Calculated properties

Ti2AgLi3Cs4Te8 (C2), ε_biax = +2% in the (001) plane by DFT (PBEsol) → average electron effective mass 1.86 m_0
L12 GaFe3, uniaxial strain ε = +2% along [110] by DFT-LDA → density of states within about 0.2 eV of the Fermi energy 0.601 states/eV per atom, Fermi velocity averaged over the Fermi surface 2.539 10⁵ m/s, spin polarization around the Fermi energy -11.16 %, maximum spin magnetic moment on a single atom 2.276 Bohr magnetons [experimental value: unstrained GaFe3 (Fm-3m): ordered moment = 2.18 μB (for Fe, 298 K, site D)]
InFe2Y2 (Cmmm), ε_biax = -1.6% in the (010) plane by DFT (PBEsol) → calculated bandgap 0.0 eV
CrZrAs (Pnma), lattice fixed to that of ZrCrP by MACE-MPA-0 (machine-learned potential) → Hill shear modulus 77.68 GPa, modulus of elasticity (Hill average) 209.0 GPa, Voigt-Reuss-Hill Poisson ratio ν_VRH 0.345, aggregate compressional wave velocity VP 6.350 km/s, polycrystalline shear wave velocity 3.088 km/s, ΘD (elastic) 420.5 K
BeHg2SSe2 (Imm2) by hybrid DFT (HSE06) → cell volume per atom 24 Å³/atom
C8H9NOS (P-1), under 4.5 GPa by GW (G0W0 from r2SCAN) → calculated direct band gap 5.454 eV
Al2LuCNO (R-3m) by DFT (r2SCAN) → cell volume per atom 12 Å³/atom
Rh (Fm-3m), +1% uniaxial strain along [110] by r2SCAN-L → cell volume per atom 14 Å³/atom [experimental value: unstrained Rh (Fm-3m): volume = 13.75 Å³/atom (diffraction)]
ZnSn2N (P63/mmc) by DFT (r2SCAN) → cell volume per atom 18 Å³/atom
carbon dioxide (P42/mnm), under 1 GPa by HISS → calculated bandgap 9.4 eV
Sc4As3 (R-3m), under 4 GPa by DFT (r2SCAN) → lattice parameter a 3.929 Å, lattice constant c 31.89 Å, ρ_calc 4.726 g/cm³, average distance from each atom to its closest neighbor 2.629 Å, average distance from the Sc site to its first coordination shell 2.682 Å
InAlB2P4 (I-42m) by DFT (r2SCAN) → B0 109 GPa
Co3Rh (P-6m2), uniaxial strain ε = +1% along [0001] by DFT (PBEsol) → density of states within about 0.2 eV of the Fermi energy 1.107 states/eV per atom, Fermi velocity averaged over the Fermi surface 2.962 10⁵ m/s, spin polarization around the Fermi energy -26.16 %, maximum spin magnetic moment on a single atom 1.736 Bohr magnetons, strain energy per atom 1.244 meV atom⁻¹, applied uniaxial stress (σ > 0 for tension) 3.706 GPa
Ta8Pb (I4/mmm) by DFT (PBEsol) → density of states within about 0.2 eV of the Fermi energy 1.003 states/eV per atom
C12H8AuN5O3 (C2), ε_biax = +0.75% in the (001) plane by PET-OMat-S+D3(BJ) (machine-learned potential) → cell volume per atom 11 Å³/atom
Zn2HgMg2Se5 (I-4m2) by DFT (PBEsol) → average electron effective mass 0.10 m_0
UAu2 (Cmmm), +2% biaxial strain in the (001) plane by SevenNet-l3i5 (machine-learned potential) → cell volume per atom 21 Å³/atom [experimental value: unstrained UAu2 (P-3m1): volume = 20.30 Å³/atom (diffraction)]
Fe2PtNi3 (P4/mmm) by PET-OMat-S (machine-learned potential) → formation energy -0.1 eV/atom
Pb2SnZnS4 (Pm), at 8 GPa by DFT (r2SCAN) → harmonic average of the effective mass of holes over crystal directions 0.400 m_0
Re3S2Se2Te2 (P3m1) by r2SCAN+D3(BJ) → formation energy -0.1 eV/atom
SnNb2 (I4/mmm) by DFT (r2SCAN) → cell volume per atom 19 Å³/atom
InScO3 (R-3) by MACE-MPA-0 (machine-learned potential) (remark: without LO-TO splitting) → highest phonon wavenumber at q = 0 (without LO–TO splitting) 583 cm⁻¹
Mn12Si5 (R32) by DFT (r2SCAN) → formation energy -0.2 eV/atom
Ag4TeSe2 (P1) by r2SCAN-L → density of states within about 0.4 eV of the Fermi energy 0.132 states/eV per atom
Na4TeO5 (I4) by hybrid DFT (HSE06) → calculated bandgap 3.6 eV
K4F3Br (Pmmm) by DFT (PBEsol) → calculated bandgap 4.5 eV
Au3Ga2 (P-3m1) by WC → density of states within about 0.2 eV of the Fermi energy 0.299 states/eV per atom
Ag2CaS2 (P-3m1) by PET-MAD-S 1.6 (machine-learned potential) (remark: without LO-TO splitting) → highest phonon wavenumber at q = 0 (without LO–TO splitting) 246 cm⁻¹
V2FeNi5 (Cmmm) by MACE-MPA-0 (machine-learned potential) → Hill shear modulus 111.1 GPa, modulus of elasticity (Hill average) 282.4 GPa, Voigt-Reuss-Hill Poisson ratio ν_VRH 0.271, aggregate compressional wave velocity VP 6.539 km/s, polycrystalline shear wave velocity 3.665 km/s, ΘD (elastic) 540.8 K
HfInTe2 (R-3m) by DFT-LDA → density of states within about 0.2 eV of the Fermi energy 0.589 states/eV per atom, Fermi velocity averaged over the Fermi surface 5.433 10⁵ m/s
ScHfAu4Si2 (Amm2), -2.4% biaxial strain in the (001) plane, other dimensions held by HSE12s+SOC → calculated bandgap 0.0 eV
C20H28I2O4 (P21/c) by rVV10 → Hill shear modulus 5.00 GPa, modulus of elasticity (Hill average) 13.03 GPa, Voigt-Reuss-Hill Poisson ratio ν_VRH 0.303